DFT-PBEsol gives K3Sb [P63/mmc] a cell volume per atom of 41.5 Å³/atom. In the lab, K3Sb (P63/mmc) shows a volume of 42.02 Å³/atom (diffraction).

EAM (force field) predicts that Fe₃Co₂Ni [No. 123] has a cell volume per atom of 11.4 Å³/atom.